When tetragonal ThSbTe (space group No. 129) (+1.5% isotropic strain within the (001) plane) is calculated with LDA, the near-Fermi-level density of states (DOS, window half-width ≈ 0.2 eV) is 0.450 states/eV per atom.

We ran PBEsol on tetragonal MnFeSb (space group No. 129) and found that its formation energy from the elements is 0.06 eV atom⁻¹.

We ran PBEsol on monoclinic In<sub>2</sub>GeSiO<sub>7</sub> (space group No. 8) (-2% uniaxial strain parallel to [010]) and found that its lattice constant a is 6.643 Å, its cell parameter along the b axis is 8.595 Å, its unit-cell parameter c is 4.879 Å, its density ρ is 5.385 g/cc, its mean nearest-neighbour (NN) spacing is 1.761 Å and its shortest center-to-vertex distance in the Si coordination polyhedron is 1.615 Å.

When monoclinic CrF<sub>2</sub> (space group No. 14) is calculated with r2SCAN, the lattice constant a is 3.547 Å, the cell parameter along the b axis is 4.677 Å, the unit-cell parameter c is 5.532 Å, the density ρ is 3.845 g/cc, the mean nearest-neighbour (NN) spacing is 1.982 Å and the β (conventional cell) is 122.1 degrees. In the lab, it shows a = 3.505 Å (diffraction cell quoted from ICSD 31827, on the paper's own axes) and a density of 3.79 g/cm³ (monoclinic).

When SnTi2SiO8 (space group Cmm2) is calculated with PBE, the calculated energy band gap is 1.68 eV.

We ran SevenNet-0 (machine-learned potential) on Sn2GeSiO8 (space group Cmm2) and found that its formation energy from the elements is -1.85 eV atom⁻¹.

We ran PBE on trigonal Hf<sub>2</sub>GeO<sub>6</sub> (space group No. 164) and found that its density ρ is 9.299 g/cc, its mean nearest-neighbour (NN) spacing is 2.126 Å, its lattice constant a is 3.536 Å, its unit-cell parameter c is 8.667 Å and its ⟨d⟩ from the Ge site to its 8 NNs is 2.117 Å.

When rhombohedral ZrNbC<sub>2</sub> (space group No. 166) (+1.5% uniaxial strain parallel to [0001]) is calculated with PET-MAD-S 1.6 (machine-learned potential), the V/N is 12.1 Å3/atom.

We ran PBEsol on tetragonal CuO (space group No. 131) and found that its formation energy from the elements is -0.65 eV atom⁻¹. Experimentally, CuO (C2/c) has a formation enthalpy of -37.1 kcal/mol (298 K).

We ran MACE-MPA-0 (machine-learned potential) on rhombohedral YScO<sub>3</sub> (space group No. 161) and found that its lowest zone-center optical phonon frequency (negative if imaginary) is 159.7 cm⁻¹.

When HfTaN (space group Pm) (Pm order with 50% unlike pairs) is calculated with PBEsol, the near-Fermi-level density of states (DOS, window half-width ≈ 0.4 eV) is 0.371 states/eV per atom.

We ran r2SCAN on cubic Mo<sub>6</sub>GaAs (space group No. 200) (at the lattice parameters of Mo<sub>6</sub>GaSb) and found that its near-Fermi-level density of states (DOS, window half-width ≈ 0.2 eV) is 0.500 states/eV per atom.

When Ti<sub>2</sub>CSn MAX phase (+1.6% isotropic strain within the (0001) plane) is calculated with WC, the V/N is 15.0 Å3/atom.

We ran r2SCAN on Rb2InCrF6 (space group Fm-3m) and found that its magnetic moment per atom is 0.00 Bohr magnetons per atom.

When α-SnO (relaxed from Cmce form 2) is calculated with rev-vdW-DF2, the V/N is 17.9 Å3/atom. Measurements on it find a volume of 18.13 Å³/atom (296 K, diffraction).

We ran HSE06 on orthorhombic TiGeO<sub>4</sub> (space group No. 47) (+1% uniaxial strain parallel to [100]) and found that its calculated minimum direct energy gap is 2.908 eV.

We ran PET-OMAD-S (machine-learned potential) on monoclinic BiSbSe<sub>3</sub> (space group No. 9) (+2% isotropic strain within the (100) plane) (remark: doubtful: it relaxed to a cell whose proportions differ from the given one's by over 8%) and found that its V/N is 27.1 Å3/atom.

We ran Stillinger-Weber (force field) on rhombohedral Hg<sub>7</sub>S<sub>5</sub>Se<sub>2</sub> (space group No. 160) (remark: without LO-TO splitting) and found that its highest optical phonon frequency at Γ is 345 cm⁻¹.

We ran PBE on Ni and found that its V/N is 10.9 Å3/atom. As measured, Ni (Fm-3m) has a volume of 10.94 Å³/atom (diffraction).

We ran PET-OMat-S (machine-learned potential) on Sr2NdIn (space group Fm-3m) and found that its formation energy from the elements is 0.02 eV atom⁻¹.

When hexagonal MoPb<sub>2</sub> (space group No. 180) is calculated with PBE (remark: doubtful), the elastic constant C<sub>44</sub> is 40.54 GPa, the polycrystalline Poisson's ratio ν (Hill average) is 0.309, the longitudinal sound speed in the polycrystalline material is 3.368 km s⁻¹, the S-wave velocity of the polycrystalline material is 1.772 km s⁻¹ and the Debye temperature from elastic constants is 208.7 K.

We ran MACE-MPA-0 (machine-learned potential) on trigonal LaBiAl<sub>2</sub>O<sub>6</sub> (space group No. 164) and found that its V/N is 13.4 Å3/atom.

When cubic SrH<sub>2</sub> (space group No. 225) is calculated with PBEsol, the static ε<sub>r</sub> is 9.3.

We ran PET-OMAD-S (machine-learned potential) on 6H-SiC (space group P63mc) (started as P63mc) and found that its V/N is 10.3 Å3/atom. Experimentally, it has a volume of 10.36 Å³/atom (6-layer polytype, diffraction).